Simulation summary

* CaLa2Ni2 in Cmmm, (100) surface, 6.2 Å film: r2SCAN specific surface energy 0.86 J/m^2
* NaInGe₂O₆ pyroxene, N at the O position (NO) (2-fold site), substituted fraction x = 1/24: HSE06 calculated max. energy gap near E_F 3.042 eV, calculated highest occupied to lowest unoccupied eigenvalue gap 3.042 eV, cell spin magnetic moment 1 Bohr magnetons
* HfNbSnS₆ in #149: HSEsol calculated energy band gap 0.00 eV
* ordered PtS₀.₅Se₁.₅ in #156, neutral S vacancy defect (VS), 24-atom supercell: r2SCAN+D3(BJ) N(E) within ~0.4 eV of E_F 0.270 states/eV per atom
* alpha-quartz GeO2 in P3221: MACE-MPA-0 (machine-learned potential) G_VRH 25.97 GPa, Young's modulus E in the Hill approximation 64.37 GPa, elastic tensor component C11 62.56 GPa, elastic tensor component C12 23.10 GPa, elastic tensor component C13 26.73 GPa, elastic tensor component C33 102.5 GPa [experiment: C11 = 64 GPa (single crystal, Brillouin scattering), C12 = 25.1 GPa (single crystal, Brillouin scattering), C13 = 32 GPa (single crystal, Brillouin scattering), C33 = 118.8 GPa (single crystal, Brillouin scattering); GeO2 (amorphous): Young's modulus = 43.1 GPa; GeO2 (amorphous, vitreous): shear modulus = 18.1 GPa (298 K)]
* GaAl4Sb5 in I-4m2, (100) surface, 8.7 Å film: HSE06 mean NN distance 2.654 Å, film thickness measured between the outermost atomic centers 7.131 Å, minimum atomic pair distance r_min 2.634 Å
* VCr₄Al in #216, W at the Cr position (W_Cr), substituted fraction x = 1/16: r2SCAN substitution energy 0.52 eV
* Pd₃Tl₂Se₂ in #166, neutral Tl vacancy defect (VTl) (8-fold site), 28-atom supercell: r2SCAN N(E) within ~0.4 eV of E_F 0.512 states/eV per atom